{"formula": "BaO3 (barium oxide)", "sg": "Aea2, #41", "case": "(010) surface plane, 7.1 Å thick", "xc": "DFT (PBEsol)", "ionization potential (IP) [eV]": 4.43}
{"formula": "intermetallic MgZr9In2", "sg": "P4/mmm, #123", "case": "neutral In vacancy, 24-atom supercell", "xc": "DFT (r2SCAN)", "density of states N(E) averaged over approximately EF ± 0.4 eV [states/eV per atom]": 1.053}
{"formula": "Ba2CaTeO6(110)", "sg": "Fm-3m, #225", "case": "11.8 Å thick", "xc": "hybrid DFT (HSE06)", "calculated energy gap [eV]": 3.81}
{"formula": "TaNbVC2 (tantalum niobium vanadium carbide)", "sg": "R3m, #160", "xc": "PBEsol+DMFT", "largest paramagnetic-state d-shell local moment at long times [μB]": 0.126, "maximum equal-time d-shell moment [μB]": 1.750}
{"formula": "InGa3N4 (indium gallium nitride)", "sg": "R3m, #160", "case": "neutral Ga vacancy (site 1 of 3), 32-atom supercell", "xc": "RS-DDH", "calculated width of the largest electronic gap close to EF [eV]": 1.057, "calculated highest occupied to lowest unoccupied eigenvalue gap [eV]": 1.057, "total magnetization of the cell [μB]": 3, "maximum local spin moment [μB]": 0.581, "experiment": "InGa3N4 (alloy, P63mc): band gap = 2.55 eV (film, 105 nm, 295 K, optical transmission)"}
{"formula": "Mg2Al2Se3Te2", "sg": "P-3m1, #164", "case": "neutral antisite Mg on the Al sublattice, 63-atom supercell", "xc": "r²SCAN+D3(BJ)", "calculated width of the largest electronic gap close to EF [eV]": 2.351, "calculated highest occupied to lowest unoccupied eigenvalue gap [eV]": 0.000}
{"formula": "intermetallic TiAu2Sn", "sg": "P4/mmm, #123", "case": "neutral Au vacancy, supercell size: 32 atoms, reference: pure elements", "xc": "DFT (PBEsol)", "E_form [eV]": 0.98}
{"formula": "RuB (ruthenium boride)", "sg": "I41md, #109", "case": "(110) surface plane, 7.0 Å thick", "xc": "optPBE-vdW", "density of states N(E) averaged over approximately EF ± 0.2 eV [states/eV per atom]": 0.788}
{"formula": "TiTaPt2AlCu3", "sg": "Pmm2", "xc": "EAM (force field)", "remark": "doubtful: it relaxed to a cell whose proportions differ from the given one's by over 8%", "atomic volume [A^3/atom]": 14.2}
{"formula": "LuBiO4 (lutetium bismuth oxide)", "sg": "P2/c, #13", "xc": "DFT (PBEsol)", "remark": "without LO-TO splitting", "highest phonon wavenumber at q = 0 (without LO–TO splitting) [cm^-1]": 630}
{"formula": "V4InC2As", "sg": "P-6m2, #187", "case": "Ti atom occupying a vanadium lattice site (site 2 of 2), site fraction 1/16", "xc": "hybrid DFT (HSE06)", "energy of substitution [eV]": -0.77}
{"formula": "intermetallic Ba3Sc2Bi4", "sg": "C2/m, #12", "xc": "DFT (PBEsol)", "remark": "doubtful: the gap is so narrow that the bands may be inverted", "directionally averaged hole effective mass (harmonic mean) [m_e]": 0.413}
{"formula": "Cr2Se3 (chromium selenide)", "sg": "P-31c, #163", "case": "Ni atom occupying a Cr lattice site (site 2 of 3), site fraction 1/16", "xc": "DFT (PBEsol)", "remark": "doubtful", "lattice constant a [Å]": 6.205, "c lattice constant [Å]": 11.33, "average distance from the dopant site to its 6 nearest neighbors [Å]": 2.470, "relative change in volume per atom [%]": -2.129}
{"formula": "UB2O6", "case": "Zn substituting for B in a sheet, 1 in 6", "xc": "LDA+U", "total magnetization of the cell [μB]": 1, "maximum local spin moment [μB]": 0.273}
{"formula": "Na3LiAu4Br8 (sodium lithium gold bromide)", "sg": "R-3m, #166", "xc": "vdW-DF2", "calculated energy gap [eV]": 2.61}
{"formula": "intermetallic Nb2RuPd5", "sg": "Pbam, #55", "case": "neutral antisite Ru on the Nb sublattice, 32-atom supercell", "xc": "DFT (PBEsol)", "density of states N(E) averaged over approximately EF ± 0.4 eV [states/eV per atom]": 0.674}
{"formula": "BaIrGe (barium iridium germanide)", "sg": "P4/nmm, #129", "case": "As atom occupying a Ge lattice site, site fraction 1/16", "xc": "hybrid DFT (HSE06)", "energy of substitution [eV]": -0.49}
{"formula": "At2BrCl5", "sg": "Cm, #8", "xc": "HSE06+D3(BJ)", "remark": "doubtful: it relaxed to a cell whose proportions differ from the given one's by over 8%", "heat of formation [eV atom⁻¹]": -0.49}
{"formula": "intermetallic NbRhNi(100)", "sg": "Amm2, #38", "case": "9.6 Å thick", "xc": "DFT (r2SCAN)", "mean nearest-neighbour distance [Å]": 2.563, "separation of the film's two opposite outermost atomic planes [Å]": 7.711, "shortest interatomic distance [Å]": 2.523}
{"formula": "intermetallic TaPd", "sg": "P4/nmm, #129", "case": "Bi atom occupying a Ta lattice site, site fraction 1/16", "xc": "DFT (r2SCAN)", "lattice constant a [Å]": 3.297, "c lattice constant [Å]": 6.090, "average distance from the dopant site to its 14 nearest neighbors [Å]": 3.035, "relative change in volume per atom [%]": 0.970}
{"formula": "EuRh2Ge2 (europium rhodium germanide)", "sg": "I4/mmm, #139", "case": "(100) surface plane, 8.2 Å thick", "xc": "HSEsol", "WF [eV]": 4.11}
{"formula": "intermetallic VMo11", "sg": "Immm, #71", "xc": "PET-MAD-S 1.6 (machine-learned potential)", "atomic volume [A^3/atom]": 15.5}
{"formula": "TaNb2C2", "sg": "R-3m", "case": "Mo substituting for Nb, 1 in 14", "xc": "DFT (PBEsol)", "energy of substitution [eV]": 0.79}
{"formula": "Ti2MoSi2 (titanium molybdenum silicide)", "sg": "P4/mbm, #127", "case": "neutral Mo vacancy, supercell size: 40 atoms, reference: pure elements", "xc": "DFT (r2SCAN)", "E_form [eV]": 2.94}
{"formula": "KNaPtTe2 (potassium sodium platinum telluride)", "sg": "Cmc21, #36", "case": "Cl atom occupying a Te lattice site (7-fold site), site fraction 1/12", "xc": "MACE-MPA-0 (machine-learned potential)", "energy of substitution [eV]": -0.43}
{"formula": "intermetallic NbRh7", "sg": "Fm-3m, #225", "case": "neutral antisite Nb on the Rh sublattice (next to 12 Rh), 32-atom supercell", "xc": "hybrid DFT (HSE06)", "density of states N(E) averaged over approximately EF ± 0.4 eV [states/eV per atom]": 0.723}
{"formula": "Si7C4Ge3", "sg": "R3, #146", "xc": "DFT (PBEsol)", "heat of formation [eV atom⁻¹]": 0.13}
{"formula": "In3AsSb2", "sg": "C2/m", "case": "Te substituting for Sb (next to 5 In and 1 Sb), 1 in 8", "xc": "optPBE-vdW", "density of states N(E) averaged over approximately EF ± 0.4 eV [states/eV per atom]": 0.421}
{"formula": "Rb3NiF7 (rubidium nickel fluoride)", "sg": "P4/mbm, #127", "case": "neutral Rb vacancy (10-fold site), 44-atom supercell", "xc": "r²SCAN+rVV10", "total magnetization of the cell [μB]": 1, "maximum local spin moment [μB]": 0.296}
{"formula": "NaLa2TlTe4", "sg": "P2/m", "case": "Co substituting for Tl, 1 in 4", "xc": "vdW-DF-cx", "calculated highest occupied to lowest unoccupied eigenvalue gap [eV]": 0.154}
{"formula": "Ti8Al2C3N3", "sg": "P3m1, #156", "xc": "r²SCAN+D3(BJ)-ATM", "heat of formation [eV atom⁻¹]": -1.32}
{"formula": "intermetallic ZrAuZn2(110)", "sg": "Fm-3m, #225", "case": "6.7 Å thick", "xc": "optB88-vdW", "WF [eV]": 4.43}